Within DFT-LDA, IrCo2 (space group Fd-3m) is found to have a magnetic moment per atom of 1.29 μB/atom.
Within rev-vdW-DF2, Ge5S3Se6Te (space group P3m1) is found to have an average DOS within approximately ±0.4 eV of the Fermi level of 0.354 states/eV per atom.
As2Se3 (space group C2/m) (at 1.5 GPa) was studied in HSE06+D3, where its mean atomic volume equals 22.7 Å^3/atom. In the lab, As2Se3 (C2/m) at ambient pressure shows a volume of 23.13 Å³/atom (diffraction).
Within sX-LDA, Pb2Se3 (space group C2/c) is found to have a calculated E_gap of 0.65 eV.
C15 TaV2 (space group Fd-3m) was studied in DFT (PBEsol), where its heat of formation equals -0.11 eV/atom.
Ag2HgSnSe3Te (space group Cm) was studied in DFT (PBEsol), where its mean atomic volume equals 28.7 Å^3/atom.
Within HISS, a freestanding sheet of TiSnTeS3 (constrained to the ZrSnTeS3 lattice) is found to have a calculated E_gap of 0.00 eV.
RbLiGeF6 (space group P312) was studied in PBEsol+D3(BJ), where its mean atomic volume equals 15.1 Å^3/atom.
LuHI2 (space group P6_3/mmc) (+0.8% [11-20] uniaxial strain) was studied in vdW-DF-cx, where its calculated smallest direct gap equals 3.141 eV.
Within DFT (PBEsol), Zn5CdGeO8 (space group Immm) is found to have an electron effective mass m* of 0.20 m_e.
FePdNi (space group Amm2) was studied in EAM (force field), where its mean atomic volume equals 12.6 Å^3/atom.
C18H4F4N4S4 (space group P-1) was studied in rVV10, where its heat of formation equals -0.18 eV/atom.